DFT results

AlInB4N6 [Cm] was studied in DFT (PBE), where its volume equals 10.1 Å³/atom.

When AsF5 (P63/mmc) is measured, the volume is 15.42 Å³/atom (diffraction). Within SevenNet-0+D3(BJ) (machine-learned potential), AsF5 [I4/m] is found to have a volume of 13.9 Å³/atom.

A (110) slab of chalcopyrite AgGaS2 (6.1 Å thick) was studied in HSE06@PBE, where its ionization potential equals 6.81 eV.

Within revPBE, a neutral Ga vacancy defect (site 3 of 3) in Ga3AlP3As [R3m] (32 atoms/cell) (remark: doubtful) is found to have a net spin moment of the cell of 1.009 μB.

NbWS4 [Pm] was studied in PBE+D3(BJ), where its volume equals 17.8 Å³/atom.

Sn substituting for In in Sc3InN4 [C2/m] (1 in 6) was studied in WC (remark: doubtful: it includes the strain energy of another functional's geometry), where its substitution energy equals 0.42 eV.

A neutral Pd-on-Ti antisite in TiPdSi2 [Pmn21] (32-atom cell) was studied in DFT (PBEsol), where its mean outward shift of the defect site's first shell of neighbours equals -0.009 Å and its largest shift of a host atom equals 0.129 Å.

Within DFT (PBE), a (100) slab of ThCr2Si2-type ScCo2Si2 (7.5 Å thick) (remark: doubtful: it includes the strain energy of another functional's geometry) is found to have a surface energy of 2.30 J/m2.

Within DFT (PBEsol), NbPt2Si3 [Pmc21] is found to have a density of states within about 0.4 eV of the Fermi level of 0.301 states/eV per atom.

Within GLLB-SC, ordered Mg0.5Zn0.5Cl2 [C2/m] is found to have an electron effective mass of 0.59 m_e.

Within BLYP, a Si substitutional on Ga in InGaS3 [R3c] (on 1 of 8 sublattice sites) (remark: doubtful: it includes the strain energy of another functional's geometry) is found to have a substitution energy of 0.82 eV.

Within MACE-MPA-0 (machine-learned potential), CsPbBrCl2 perovskite [P4/mmm] is found to have a bulk modulus of 21 GPa.

Within DFT (PBEsol), a two-dimensional crystal of Sn2PtS3Se3 (remark: doubtful) is found to have an electron affinity of 4.71 eV.

As substituting for Se (site 3 of 4) in TaNbW2Se8 [Pmm2] (1 in 16) was studied in r2SCAN+rVV10, where its density of states within about 0.4 eV of the Fermi level equals 0.345 states/eV per atom.

Within DFT (PBE), a neutral Te vacancy in zinc-blende CdTe [F-43m] (32-atom cell, Cd-rich) is found to have a formation energy of 1.49 eV.

A Sb substitutional on Te (next to 3 W) in TaW3S6Te2 [P3m1] (25% Sb doping) was studied in rev-vdW-DF2, where its lattice constant a equals 3.234 Å, its lattice constant c equals 26.07 Å, its mean distance from the doped site to its 3 nearest neighbours equals 2.878 Å and its change in volume per atom equals -0.844 %.